Simulation summary

| formula | space group | case | experiment | method | theoretical band-gap energy [eV] |
|---|---|---|---|---|---|
| ordered Cd0.2Zn0.8O | R3m, No. 160 | (0001) biaxial strain, ε∥ = +3%, ε⊥ = 0 | - | r²SCAN-L | 0.39 |
| Sn2ZrS5Se | P3m1, No. 156 | - | - | HSE06+D3(BJ) | 1.11 |
| BaSiP2O8 | C2/m, No. 12 | - | - | HSE06 | 7.34 |
| TiMg6O8 | Fm-3m, No. 225 | - | - | DSH | 7.68 |
| GaCaSrSbO6 | I-4, No. 82 | - | - | HSE06 | 3.67 |
| LaSrAsS | R3m, No. 160 | shear strain of +1.8% between the [11-20] and [0001] directions | - | LDA | 0.64 |
| CuCd2Ti6 | Fmmm, No. 69 | +0.75% uniaxial deformation along [010] | - | HISS | 0.00 |
| ordered Ba0.5Sr0.5TaNO2 | I4mm, No. 107 | - | Ba0.5Sr0.5TaNO2 (alloy, Pm-3m): band gap = 1.95 eV (diffuse reflectance) | HLE16 | 1.60 |
| Ac3O4Br | P4/mmm | - | - | HSE06 | 3.51 |
| copper nitride | P6_322, No. 182 | - | Cu3N (phase not stated): optical gap = 1.48 eV (powder, direct gap, Cu second phase present) | PBEsol | 0.00 |
| cubic rhenium trioxide | - | pressure: 12 GPa | ReO3 (Pm-3m) at ambient pressure: band gap = 0 eV (metallic, no gap) | HSE06 | 0.00 |
| ZrHf2Se6 | Cm, No. 8 | - | - | r2SCAN | 0.81 |
| ordered In0.4Ga0.2Al0.4As | I-4m2, No. 119 | - | - | HSE06 | 1.33 |
| ordered Mg0.5Zn0.5Se0.75S0.25 | C2, No. 5 | - | - | GW (G₀W₀@r²SCAN) | 3.69 |
| chalcopyrite CuAlS2 | I-42d | - | band gap = 3.49 eV (chalcopyrite) | SCAN+rVV10 | 2.24 |
| AlKSeTe | I2_12_12_1, No. 24 | with the lattice vectors of AgAlSeTe | - | SOGGA | 2.05 |
| Pb2GeSe2Te | P3m1, No. 156 | - | - | HSE06 | 0.99 |
| SnAlAgSe4 | I-4, No. 82 | - | SnAlAgSe4 (tetragonal): band gap = 1.85 eV | DD-RSH-CAM | 2.45 |
| AlZrHf | P6_3/mmc, No. 194 | - | - | PBEsol | 0.00 |
| Au2BaSiTe4 | I222, No. 23 | - | - | LC-ωPBE | 5.24 |
| tetragonal scheelite bismuth vanadate | I4_1/a, No. 88 | -1.5% isotropic strain within the (110) plane | - | rev-vdW-DF2 | 2.08 |
| FrCs3Cl4 | Cmmm | - | - | PBEsol | 4.65 |
| AgNi2Cr | P4/mmm, No. 123 | pressure: 5 GPa | - | LDA | 0.00 |
| ScInAl2N4 | P-4m2 | +2.4% biaxial strain in the (001) plane | - | HSE06 | 3.12 |
| Sb2SO6 | C2/c | -2.25% biaxial strain in the (010) plane | - | HSE06 | 4.29 |
| In6N2P2SbAs | P1, No. 1 | - | - | HSE12s | 0.00 |
| HfW2VC4 | P4/mmm | - | - | HISS | 0.00 |
| YHI2 | P6_3/mmc, No. 194 | - | - | rVV10+SOC | 2.50 |
| rubidium hexafluororuthenate(V) | R-3m, No. 166 | - | - | HSE06 | 3.74 |
| Au3SiF7 | Cm, No. 8 | - | - | PBEsol | 0.64 |
| Ag4Sn2SeS3Te2 | P1 | - | - | evGW@r²SCAN | 0.81 |
| AgRu2W | Cmcm, No. 63 | - | - | HSEsol | 0.00 |